Co1 F6 Li1 Pt1 (Cc, no. 9)
functional: r2SCAN meta-GGA
net magnetic moment: 0.00 μB per atom

Mo1 S4 Sn1 (P-6m2, no. 187)
functional: vdW-DF-C09
remark: doubtful: the cell is unstable against strain in DFT
bulk modulus: 56 GPa

Ge3Si11 (Imm2), at 6 GPa
functional: DFT (PBEsol)
longest distance from Ge to its first shell of neighbours: 2.344 Å
change in volume: -5.784 %

tetragonal SrTiO3 (I4/mcm), +4.5% shear strain between [110] and [001]
functional: HSE06 hybrid DFT
calculated band gap: 3.33 eV
expt.: SrTiO3 (perovskite, I4/mcm): band gap = 3.25 eV (single crystal, 8 K, time-gated photoluminescence)

AgO (silver(II) oxide) (P42/mmc, no. 131), +0.75% biaxial strain parallel to (001)
functional: r2SCAN meta-GGA
density of states within about 0.2 eV of the Fermi level: 0.428 states/eV per atom
mean Fermi velocity: 3.642 10⁵ m/s
energy relative to the unstrained cell: 0.415 meV/atom
mean in-plane stress, positive in tension: 0.830 GPa

N5 Nb4 V1 (I4/mmm, no. 139), +1% biaxial strain parallel to (100)
functional: DFT (PBEsol)
density of states within about 0.2 eV of the Fermi level: 0.544 states/eV per atom
spin polarisation near the Fermi level: 16.74 %
largest spin moment on one atom: 0.883 μB
energy relative to the unstrained cell: 2.970 meV/atom
mean in-plane stress, positive in tension: 4.497 GPa

Pb2Si4C3Ge3 (P3m1)
functional: DFT (PBE)
density of states within about 0.4 eV of the Fermi level: 0.216 states/eV per atom

F3 Hg1 Pb1 (R3c, no. 161)
functional: r2SCAN meta-GGA
formation energy: -1.81 eV per atom

ordered Ba0.5Ca0.5TiO3 (P4/mmm, no. 123), +4.5% biaxial strain parallel to (110)
functional: r2SCAN meta-GGA
mean electron effective mass: 0.65 electron masses

Cl2 N1 Na4 P1 (P3m1, no. 156)
functional: PET-MAD-S 1.6 (machine-learned potential)
volume: 20.7 Å³ per atom

Cd2 Cu1 Ga1 Se4 (I-42m, no. 121)
functional: DFT (PBE)
formation energy: -0.53 eV per atom

hcp Tc (P63/mmc)
functional: vdW-DF-cx
calculated band gap: 0.00 eV
expt.: band gap = 0 eV (hcp, a metal, no gap)

Fe3Ga (Pm-3m), on the lattice of Fe3Si
functional: DFT (PBEsol)
density of states within about 0.2 eV of the Fermi level: 0.656 states/eV per atom
mean Fermi velocity: 2.651 10⁵ m/s
spin polarisation near the Fermi level: 11.77 %
largest spin moment on one atom: 2.180 μB
expt.: unstrained Fe3Ga (Fm-3m): ordered moment = 2.18 μB (for Fe, 298 K, site D)

Sn (Ia-3)
functional: rev-vdW-DF2
density of states within about 0.2 eV of the Fermi level: 0.317 states/eV per atom

beta-InGaO3, uniaxial strain ∥ [010]: -1%
functional: PBE+D4
energy relative to the unstrained cell: 0.846 meV/atom
uniaxial stress, positive in tension: -2.154 GPa

TaVCN (Pmm2), at 4 GPa
functional: PET-MAD-S 1.6 (machine-learned potential)
volume: 9.9 Å³ per atom

Al2O3 (R3m)
functional: DFT (PBE)
energy relative to the R-3c structure: 90.42 meV/atom

tetragonal rutile tin dioxide
functional: DFT (PBEsol)
density: 6.850 g/cm³
mean distance to the nearest neighbour: 2.066 Å
lattice constant a: 4.769 Å
lattice constant c: 3.212 Å
mean distance from the Sn site to its 6 nearest neighbours: 2.069 Å
expt.: density = 7 g/cm³ (288 to 298 K), a = 4.74, c = 3.187 Å (powder, room-temperature XRD)

InAlSb2 (R3m), at 1 GPa
functional: DFT (PBE)
lattice constant a: 4.511 Å
lattice constant c: 22.12 Å
density: 4.924 g/cm³
mean distance to the nearest neighbour: 2.720 Å
shortest distance from Sb to its first shell of neighbours: 2.673 Å
longest distance from Sb to its first shell of neighbours: 2.845 Å

wurtzite ZnO (P63mc)
functional: DFT (PBEsol)
lowest optical phonon at the zone centre (negative if imaginary): 94.29 cm⁻¹

InSe (indium monoselenide) (P63/mmc, no. 194)
functional: PBE+D3(BJ)
volume: 25.0 Å³ per atom

rock-salt aluminum phosphide (Fm-3m, no. 225)
functional: LDA (VWN)
density of states within about 0.2 eV of the Fermi level: 0.345 states/eV per atom
mean Fermi velocity: 6.554 10⁵ m/s

alpha-gallium oxide (R-3c, no. 167), uniaxial strain ∥ [0001]: -2%
functional: r2SCAN meta-GGA
mean transverse strain: 0.479 %

NaCuO (I4/mmm)
functional: PBE+D3(BJ)
calculated smallest direct gap: 1.466 eV